Simulation summary

scheelite calcium tungstate was studied in r²SCANh, where its V/N equals 13.0 Å^3/atom. When it is measured, the volume is 13.02 Å³/atom (298 K, diffraction).
zinc-blende GaAs (F-43m) was studied in PET-OMat-S (machine-learned potential), where its V/N equals 23.8 Å^3/atom. Experimentally, it has a volume of 22.59 Å³/atom (diffraction).
YNiHgSn2 (I-4m2) was studied in SevenNet-l3i5 (machine-learned potential), where its V/N equals 23.2 Å^3/atom.
trigonal TiMoCN (P-3m1) was studied in PET-MAD-S 1.6 (machine-learned potential), where its V/N equals 10.2 Å^3/atom.
Within AM05, cubic MgHfRuRh (F-43m) is found to have a V/N of 15.6 Å^3/atom.
ThSi2-type yttrium disilicide (I41/amd) (uniaxial strain ε = +1.5% along [100]) was studied in HSE06, where its V/N equals 19.1 Å^3/atom. In the lab, unstrained YSi2 (P6/mmm) shows a volume of 17.53 Å³/atom (diffraction).
Within PET-OMat-S (machine-learned potential), trigonal Zr2Ru3Sn (P-3m1) is found to have a V/N of 17.1 Å^3/atom.
Within mBEEF, Ag2NiAl3 (P4/mmm) is found to have a V/N of 14.4 Å^3/atom.
Within PBEsol, AgTeO (P1) (-3% biaxial strain in the (001) plane) is found to have a V/N of 19.0 Å^3/atom.
orthorhombic ordered Ga0.5Al0.5As0.75P0.25 (Cmm2) was studied in r2SCAN, where its V/N equals 22.2 Å^3/atom.
Within PBEsol+D3(BJ), monoclinic CdPSeTe2 (C2/m) is found to have a V/N of 25.8 Å^3/atom.
tetragonal ZnNiGaAl (P4mm) was studied in LDA, where its V/N equals 13.0 Å^3/atom.